Computed values

compound	symmetry	system	observed	method	remark	result
2H-CuGaO2	P63/mmc	-	CuGaO2 (R-3m): volume 11.32 Å³/atom (diffraction)	PBEsol	-	mean atomic volume 10.9 Å3/atom
LuCuS2	P3m1	-	-	PBEsol	-	min. optical phonon freq. at Γ (imag. as negative) 87.15 1/cm; κl,avg (300 K) 6.981 W/m·K; lattice contribution to the thermal conductivity normal to the c axis at 300 K 7.765 W/m·K; lattice thermal conductivity κL along c at 300 K 5.411 W/m·K; isotopically pure lattice thermal conductivity κ_pure at 300 K, averaged over x, y and z 7.007 W/m·K
WMoIrAg	Pmm2	-	-	r2SCAN	-	ν_VRH 0.311; longitudinal acoustic velocity (polycrystalline average) 5.215 km s⁻¹; isotropic aggregate VS 2.733 km s⁻¹; Debye temperature derived from elastic moduli 366.4 K
AlInSb2	P-4m2	-	-	GW (G₀W₀@PBE)	-	calculated Eg 1.09 eV
elpasolite K2NaAlF6	-	-	-	CHGNet 0.3.0 (machine-learned potential)	-	Voigt–Reuss–Hill shear modulus 23.50 GPa; Hill Young's modulus EH 59.51 GPa; C11 72.68 GPa; C12 27.26 GPa; C44 24.04 GPa; ν_VRH 0.266
ScAuGe	P63mc	-4.5% biaxial strain in the (0001) plane, other dimensions held	-	r2SCAN	doubtful	electronic density of states near the Fermi level (within about 0.2 eV) 0.148 states/eV per atom
rock-salt BaSe	Fm-3m	-1% uniaxial strain along [110]	-	PBEsol+SOC	-	direction-averaged hole mass mh (harmonic mean) 0.399 mₑ
antifluorite Rb2S	Fm-3m	-	volume 37.31 Å³/atom (diffraction)	PBEsol	-	mean atomic volume 37.7 Å3/atom
rock salt SrS	-	[001]–[110] shear strain: +4.5%	-	PBE+SOC	doubtful	electron effective mass m* 0.41 mₑ
Nb2VCN2	I4mm	-	-	PBEsol	-	electronic density of states near the Fermi level (within about 0.2 eV) 0.705 states/eV per atom; Voigt–Reuss–Hill shear modulus 162.4 GPa; Hill Young's modulus EH 416.4 GPa; C11 545.5 GPa; C12 273.7 GPa; C13 134.9 GPa
InAlN2	P3m1	+0.8% biaxial strain parallel to (0001)	-	PBEsol	-	bulk modulus B 155 GPa
GaAlSb2	P-4m2	pressurized to 2 GPa	-	PET-OMAD-S+D3(BJ) (machine-learned potential)	without LO-TO splitting	ω_max(Γ) 349 1/cm
GaBP2	P-4m2	-	-	LDA	-	bulk modulus B 124 GPa
PtCu	Pmmn	-	-	PBEsol	-	electron-phonon resistivity at 300 K 10.0 μΩ-cm
Al4PSb3	R3m	-	-	PBEsol	-	Voigt–Reuss–Hill shear modulus 30.97 GPa; Hill Young's modulus EH 79.02 GPa; C11 103.9 GPa; C12 36.92 GPa; C13 32.75 GPa
tetragonal GeO2	-	pressurized to 8 GPa	GeO2 (rutile-type, P42/mnm) at ambient pressure: highest zone-centre phonon 873 cm⁻¹ (300 K, micro-Raman spectroscopy)	PBEsol	without LO-TO splitting	ω_max(Γ) 859 1/cm